* monoclinic Ag3VO4: r2SCAN meta-GGA lattice constant a 10.089 Å, lattice constant b 4.990 Å, lattice constant c 10.203 Å, cell angle β 115.63 degrees; vs experiment: a = 10.176, b = 4.978, c = 10.214 Å (single crystal, 100 K, single-crystal X-ray diffraction, on the paper's own axes)
* Y2Mo4O15 (space group P2_1/c, #14), structure from r2SCAN relaxation: HSE06 with spin-orbit coupling calculated least direct gap 4.85 eV
* delafossite CuInO2 (space group R-3m): DFT (PBE) calculated least direct gap 0.59 eV
* chalcopyrite CuGaTe2, at the r2SCAN+rVV10 geometry: HSE06 hybrid DFT calculated band gap 1.4 eV; vs experiment: band gap 1.23 eV (chalcopyrite)
* Hg7InS6Cl5 (space group P-1): r2SCAN+rVV10 volume 25 Å³/atom; vs experiment: volume 25.02 Å³/atom (293 K, diffraction)
* stannite Cu2CdSnSe4 (space group I-42m, #121): LAK formation energy -0.5 eV/atom
* cubic Hf3N4 (space group I-43d): rev-vdW-DF2 volume 11 Å³/atom; vs experiment: volume 10.75 Å³/atom (diffraction)
* Mg3Al2Si3O12 garnet: B3LYP volume 10 Å³/atom; vs experiment: volume 9.39 Å³/atom (300 K, diffraction)
* fcc Au: LAK volume 19 Å³/atom; vs experiment: volume 16.88 Å³/atom (293 K, diffraction)
* RbAuI3 (space group C2/m, #12): r2SCAN+rVV10 calculated least direct gap 0.65 eV
* RhSn2 (space group I4/mcm): B3LYP volume 21 Å³/atom; vs experiment: volume 19.25 Å³/atom (diffraction)
* trippkeite (CuAs2O4): r2SCAN+rVV10 net magnetic moment 0.1 μB/atom; vs experiment: saturation moment per atom 0.15 μB (tetragonal trippkeite (schafarzikite type), 1.85 K, SQUID magnetization)
* pyrite-type RhSe2: vdW-DF2 spin moment of Rh 0.00 μB
* FeTe2O5Br (space group P2_1/c, #14): DFT (PBE) lattice constant a 13.648 Å, lattice constant b 6.693 Å, lattice constant c 14.733 Å, cell angle β 108.15 degrees
* kagome FeGe: r2SCAN+rVV10 (remark: in its own antiferromagnetic order) net magnetic moment 0.0 μB/atom; vs experiment: FeGe (cubic B20, P213): saturation moment per atom 0.5 μB
* rock-salt TmTe (space group Fm-3m, #225), 4f states included as valence states: BLYP net magnetic moment 0.5 μB/atom
* alpha-Cd3P2: r2SCAN meta-GGA volume 24 Å³/atom; vs experiment: Cd3P2 (Pn-3m): volume 22.25 Å³/atom (diffraction)
* AgAsSe2 (space group R-3m, #166): r2SCAN+rVV10 cohesive energy 3.01 eV per atom
* orthorhombic Bi2WO6 (space group Pca2_1, #29): LAK formation energy -1.9 eV/atom; vs experiment: formation enthalpy -1441 kJ/mol, or -1.659 eV/atom (oxide-melt solution calorimetry)
* YbFe2O4 (space group R-3m): r2SCAN+D3 spin moment of Yb 0.74 μB, spin moment of Fe 3.55 μB, spin moment of O 0.14 μB
* B11 TiAg (space group P4/nmm): MS2 formation energy -0.1 eV/atom; vs experiment: formation enthalpy -3.199 kJ/mol (powder, direct synthesis calorimetry)
* LaRhO3 (space group Pnma, #62): HSEsol calculated band gap 2.1 eV; vs experiment: band gap 1.6 eV
* orthorhombic CaGeO3 perovskite: BLYP bulk modulus 150 GPa; vs experiment: bulk modulus 198 GPa (perovskite)
* perovskite KMgF3 (space group Pm-3m, #221): r2SCANh highest phonon at Γ with LO-TO splitting 572 cm⁻¹
* LiNO3 (space group R-3c, #167), structure from r2SCAN relaxation: RPA cohesive energy 3.67 eV per atom
* B2 TiFe: DFT (PBEsol) formation energy -0.5 eV/atom; vs experiment: formation enthalpy -45 kJ/mol (at 298 K, by solution calorimetry)
* cubic Laves phase NdIr2: rev-vdW-DF2 formation energy -0.7 eV/atom; vs experiment: formation enthalpy -202.8 kJ/mol (powder, direct synthesis calorimetry)
* Tl3AsSe3 (space group R3m, #160): vdW-DF3-opt2 calculated band gap 0.5 eV; vs experiment: band gap 1.3 eV
* PrB6 (space group Pm-3m, #221): r2SCAN meta-GGA formation energy -0.6 eV/atom
* BaLa2In2S7 (space group Pbam, #55): rVV10 lattice constant a 11.724 Å, lattice constant b 12.569 Å, lattice constant c 4.108 Å
* wolframite-type ZnWO4: revPBE+D3 volume 11 Å³/atom; vs experiment: volume 11.07 Å³/atom (293 K, diffraction)
* Fe2Mo3O8 (space group P63mc): HSE06 hybrid DFT (remark: in its own antiferromagnetic order) net magnetic moment 0.0 μB/atom